Calculated properties

We ran HSE06 on Zn$_{5}$RhCa [P4/mmm, #123] and found that its V/N is 18.8 Å³/atom.
We ran HSE06 on CaC$_{2}$N$_{2}$SeS [P$\bar{1}$, #2] and found that its V/N is 19.0 Å³/atom.
We ran PBEsol on RuNiCuAl2 [I4mm] (+1.2% uniaxial strain along [110]) and found that its V/N is 12.4 Å³/atom.
We ran LDA on B$_{3}$N$_{2}$Sb [P$\bar{4}$m2, #115] and found that its V/N is 9.3 Å³/atom.
We ran LDA on CO$_{2}$ [Pa$\bar{3}$, #205] (under 4 GPa) and found that its V/N is 10.4 Å³/atom. When CO2 (Pa-3) at ambient pressure is measured, the volume is 14.82 Å³/atom (150 K, diffraction).
We ran HSE06 on AlFe$_{4}$VSi$_{2}$ [R$\bar{3}$m, #166] (-2.25% (10$\bar{1}$0) biaxial strain) and found that its V/N is 10.2 Å³/atom.
We ran r²SCAN+rVV10 on BeSrSbH [P3m1, #156] (uniaxial [0001] strain of -3%) and found that its V/N is 18.7 Å³/atom.
When ZnHgMg$_{2}$Te$_{4}$ [I$\bar{4}$2m, #121] is calculated with PBEsol+U, the V/N is 32.1 Å³/atom.